GGA-PBEsol run on RuNiAl3 [I4mm], (100) surface, 9.2 Å film finished: average nearest-neighbor distance = 2.461 angstrom, geometric slab thickness excluding atomic radii = 7.926 angstrom, smallest interatomic separation = 2.332 angstrom
GGA-PBE run on HfIrSi2 [Pmn21] finished: heat of formation = -0.65 eV/atom
revTPSS run on MnVInB2 [C2/m] finished: density of states within about 0.4 eV of the Fermi energy = 0.607 states/eV per atom, spin polarization around the Fermi energy = 4.83 %, highest spin moment of any atom = 0.462 μB
PBE+D3 run on beta-Si3N4 [P63/m], In substituting for Si, 1 in 12 (remark: doubtful: the moment doesn't fit the electron count, so bands are partly filled on this k-mesh) finished: computed maximum bandgap in the neighbourhood of the Fermi energy = 3.905 eV, computed ε(lowest unoccupied) − ε(highest occupied) = 0.000 eV; vs observed: undoped Si3N4 (cubic spinel, Fd-3m): band gap = 4.8 eV (powder, soft X-ray absorption and emission spectroscopy)
PET-OMat-S (machine-learned potential) run on Hf2CN [R-3m] finished: atomic volume = 12.1 Å³/atom
PBE+D3(BJ) run on As [Cmce] finished: unit-cell parameter a = 3.751 angstrom, lattice parameter b = 10.82 angstrom, c-axis length = 4.278 angstrom, density = 5.733 g cm⁻³, average nearest-neighbor distance = 2.488 angstrom, average interlayer spacing = 5.409 angstrom; vs observed: a = 3.65, b = 11, c = 4.47 Å (diffraction, on the paper's own axes), density = 5.577 g/cm³ (arsenolamprite, X-ray density)
GGA-PBEsol run on InGa2Sb3 [Imm2], (100)-oriented surface, 4.4 Å slab finished: E_surf = 0.43 J/m2
RPBE+D3 run on lithium gallium oxide [P4/mmm], (110)-oriented surface, 6.4 Å slab finished: EA = 4.92 eV